Simulation summary

Compound	Space group	System	Functional	Remark	Result	lab value
Gd2SeS	R-3m	-	GGA-PBEsol	-	a 3.972 angstrom; c lattice constant 19.70 angstrom; crystallographic density D_x 7.878 g/cm^3; mean distance to the closest neighbouring atom 2.787 angstrom	-
AlGa3AsP2Sb	Amm2	-	GGA-PBEsol	-	total energy with respect to the Pmm2-ordered phase -9.920 meV per atom	-
CdCl2-type NiCl2	-	-	rev-vdW-DF2	-	a 3.449 angstrom; c lattice constant 16.96 angstrom; crystallographic density D_x 3.695 g/cm^3; mean distance to the closest neighbouring atom 2.384 angstrom; shortest Ni nearest-neighbor distance 2.384 angstrom	a = 3.48 Å, density 3.55 g/cm³
1T-TiTe2	P-3m1	-	PBE+D3(BJ)	doubtful	intraband plasma frequency ω_p (E ∥ c) 2.280 eV	-
cubic ZnS	-	-0.75% uniaxial strain along [111]	GGA-PBEsol	-	static dielectric constant 9	unstrained ZnS (F-43m): static permittivity 8.9 (300 K, oscillator fit to infrared reflectivity)
AlAuTe2	P3m1	-2.4% biaxial strain in the (0001) plane	r²SCAN+D3(BJ)	-	density of states within about 0.2 eV of the Fermi energy 0.230 states/eV per atom; avg. Fermi velocity v_F 3.311 10⁵ m/s	-
HfGeSi2O8	Pm	+3% biaxial strain in the (010) plane, other dimensions held	optB86b-vdW	-	m_h* (harmonic average over directions) 1.791 m₀	-
Mg4SSe3	Pm	-1.2% uniaxial strain along [001]	SevenNet-0 (machine-learned potential)	-	volume 26 Å³/atom	-
VNb4Ta3C4	P3m1	-	GGA-PBE	doubtful: it includes the strain energy of another functional's geometry	ΔH_f -0.6 eV per atom	-
AgNaSe	P4/nmm	-	WC	without LO-TO splitting	top zone-centre optical mode 169 cm-1	-
MgCd2Se3	P21	+1% uniaxial strain along [010], other dimensions held	r²SCAN	-	m_h* (harmonic average over directions) 0.417 m₀; E_strained − E_unstrained 0.621 meV per atom; σ (uniaxial, tension positive) 0.712 GPa	-
Hf3Se5S	-	two-dimensional structure, +2.4% biaxial strain in its plane	AM05	-	IP 5.8 eV	-